Calculated properties

crystal	space group	system	theory	remark	result	experiment
ordered PdIrSi0.75Ge0.25	I4mm	-	PET-OMat-S (machine-learned potential)	-	heat of formation -0.5 eV/atom	-
VAs (vanadium arsenide)	I4_1md	-	r²SCAN	-	average volume per atom 15 Å³/atom	-
Hf2TiVO8 (hafnium titanium vanadium oxide)	Pmm2	uniaxially strained by +0.8% along [010]	PET-OMat-S (machine-learned potential)	-	ΔE vs. the undeformed cell 0.645 meV per atom; uniaxial tensile stress (negative in compression) 2.008 GPa	-
ordered Mg0.4Cd0.6S0.8Te0.2	R3m	-	PET-OMat-S (machine-learned potential)	-	C44 12.85 GPa; Poisson's ratio (Voigt–Reuss–Hill average) 0.348; longitudinal sound speed in the polycrystalline material 4.191 km/s; v_t (polycrystal) 2.021 km/s; Debye temperature (elastic) 225.5 K	-
ordered Cu2Cd0.5Hg0.5Cl4	Amm2	in the Cu4CdHgBr8 lattice	SCAN+rVV10	-	effective mass of electrons 0.32 m0	-
Ti4Ru5Al	P4/mmm	-	PET-OMat-S (machine-learned potential)	-	C44 84.99 GPa; Poisson's ratio (Voigt–Reuss–Hill average) 0.280; longitudinal sound speed in the polycrystalline material 6.409 km/s; v_t (polycrystal) 3.541 km/s; Debye temperature (elastic) 482.6 K	-
Mg-Zr-Bi compound MgZrBi	P4/nmm	-	GGA-PBEsol	-	DOS within ~0.2 eV of E_F 0.302 states/eV per atom; G_VRH 33.94 GPa; Young's modulus E in the Hill approximation 87.17 GPa; C11 104.6 GPa; C12 54.75 GPa; C13 36.94 GPa	-
LaSO	Cmce	-	B3PW91	-	average volume per atom 19 Å³/atom	volume 19.43 Å³/atom (diffraction)
SrCd2YTe4 (strontium cadmium yttrium telluride)	P2/m	-	HSE06	-	calculated VBM–CBM gap 0.0 eV	-
KInBr3	R-3	-	r²SCAN	-	m_h* (harmonic average over directions) 1.255 m0; G_VRH 4.87 GPa; Young's modulus E in the Hill approximation 13.27 GPa; C11 26.66 GPa; C12 15.15 GPa	-
Mn-Cr-Al compound MnCr4Al	F-43m	-	RPA@PBEsol	doubtful: it includes the strain energy of another functional's geometry	heat of formation 0.1 eV/atom	-
RbLuO2	R-3m	on the lattice of RbScO2	PBEsol0	-	calculated direct band gap 5.953 eV	-